DFT results

[GGA-PBEsol] BiTaO4 (space group I4_1/amd, tetragonal): volume = 15.7 Å³ per atom; vs expt.: BiTaO4 (Pnna): volume = 13.72 Å³/atom (diffraction)
[PET-MAD-S 1.6+D3(BJ) (machine-learned potential)] C6H11NO2 (space group P-1, triclinic), +1.5% [010] uniaxial strain: volume = 7.8 Å³ per atom; vs expt.: unstrained C6H11NO2 (P-1): volume = 8.07 Å³/atom (293 K, diffraction)